Task: estimate the PET-OMAD-S (machine-learned potential) result for BaRuIrAs2 in I-4m2, #119.
Answer: polycrystalline shear modulus in the Voigt-Reuss-Hill approximation 41.22 GPa, polycrystalline Young's modulus (Hill) 106.1 GPa, stiffness matrix element C11 175.0 GPa, stiffness matrix element C12 66.01 GPa, stiffness matrix element C13 55.31 GPa and stiffness matrix element C33 90.14 GPa

Q: What does DFT-r2SCAN give for ScZrCoZn in P4mm, #99 (under +1.5% shear between [001] and [100])?
A: The average distance from each atom to its closest neighbor is 2.776 Å, the shortest Zn nearest-neighbour distance is 2.854 Å and the largest Zn–ligand distance in the first coordination shell is 3.314 Å.

Q: What does M06-SX give for NaLiScMnSe4 in P2/m, #10?
A: The magnetization M is 0.50 μ_B/atom.

Q: What does DFT-PBEsol give for Mg2Sc6CO in Fm-3m, #225?
A: The formation enthalpy is -0.84 eV per atom.

Task: estimate the DFT-HSE06 result for β-W.
Answer: density of states N(E) averaged over approximately E_F ± 0.4 eV 0.302 states/eV per atom

Task: estimate the SevenNet-l3i5+D3(BJ) (machine-learned potential) result for RbGaH4 in F-43m, #216 (-0.5% (111) biaxial strain).
Answer: cell volume per atom 16.8 Å3/atom

Q: What does DFT-r2SCAN give for BiGaSO6 in P312, #149 (remark: without LO-TO splitting)?
A: The maximum zone-center phonon frequency (no LO-TO splitting) is 755 1/cm.

Task: estimate the SevenNet-0 (machine-learned potential) result for Ba8NiPt3 in R-3m, #166.
Answer: stiffness matrix element C11 23.62 GPa, stiffness matrix element C12 7.32 GPa, stiffness matrix element C13 -0.03 GPa, stiffness matrix element C33 -0.05 GPa, stiffness matrix element C44 -0.04 GPa and highest Γ-point phonon frequency of the simulation cell 98.49 1/cm

Q: What does PET-OMat-S (machine-learned potential) give for HfZr3Cu2 in P4mm, #99 (remark: without LO-TO splitting)?
A: The maximum zone-center phonon frequency (no LO-TO splitting) is 203 1/cm.

Q: What does DFT-r2SCAN give for MgGaAlSeS2Te in P1?
A: The largest S–ligand distance in the first coordination shell is 2.487 Å.

Task: estimate the DFT-PBEsol result for Cs3InP2 in Ibam, #72 (remark: doubtful).
Answer: static k value 13.9

Q: What does DFT-HSE06 give for SrMgZn2H8 in Cmmm, #65?
A: The cell volume per atom is 11.2 Å3/atom.

Task: estimate the rVV10 result for AgAuBr2Cl2 in P-1 (remark: doubtful: the gap is so narrow that the bands may be inverted).
Answer: electron effective mass m* 1.07 m₀

In experiments on unstrained ZnSe (F-43m), the electronic permittivity is 6.2 and the refractive index is 2.62 (average index, visible).
Q: What does PBEsol+U give for hexagonal ZnSe ([11-20] axis strained uniaxially by -0.5%)?
A: The lowest ω_opt(Γ) (< 0 if imaginary) is 51.49 1/cm, the orientationally averaged electronic relative permittivity ε_r,∞ is 7.045 and the zero-frequency electronic refractive index (directional average) is 2.654.

Task: estimate the rev-vdW-DF2 result for Mg2CdHg4S7 in R3m, #160 (remark: doubtful: the gap is so narrow that the bands may be crossed or inverted).
Answer: theoretical bandgap 0.14 eV

Task: estimate the DFT-r2SCAN result for TiIrPtAu in Pmmm, #47.
Answer: formation enthalpy -0.58 eV per atom

In experiments on SnSe2 (P-3m1), the formation enthalpy is -124.7 kJ/mol (298 K).
Task: estimate the DFT (LDA) result for 1T-SnSe2.
Answer: formation enthalpy -0.32 eV per atom

Q: What does MS-B86bl give for Sc2GaAl in Fm-3m, #225?
A: The density of states N(E) averaged over approximately E_F ± 0.2 eV is 0.455 states/eV per atom.

Q: What does GFN1-xTB (tight binding) give for YPd7 in Fm-3m?
A: The polycrystalline shear modulus in the Voigt-Reuss-Hill approximation is 32.16 GPa, the polycrystalline Young's modulus (Hill) is 88.91 GPa, the stiffness matrix element C11 is 149.4 GPa, the stiffness matrix element C12 is 114.4 GPa, the stiffness matrix element C44 is 48.27 GPa and the VRH Poisson's ratio is 0.382.

Q: What does DFT-r2SCAN give for MgRuPdIn in F-43m, #216 (-2.4% (111) biaxial strain)?
A: The lowest ω_opt(Γ) (< 0 if imaginary) is 159.0 1/cm.

Task: estimate the MACE-MPA-0 (machine-learned potential) result for Sc2RuCo3 in R-3m, #166 (remark: without LO-TO splitting).
Answer: maximum zone-center phonon frequency (no LO-TO splitting) 289 1/cm

Task: estimate the DFT-PBEsol result for LiCaAs in P-6m2, #187.
Answer: lowest ω_opt(Γ) (< 0 if imaginary) 101.6 1/cm

Task: estimate the PBEsol+SOC result for Mn9CoPt2 in P-3m1, #164 (remark: not the ground state).
Answer: magnetization M 0.27 μ_B/atom

Q: What does SCAN+rVV10 give for ScAuO2 in R-3m, #166?
A: The cell volume per atom is 13.7 Å3/atom.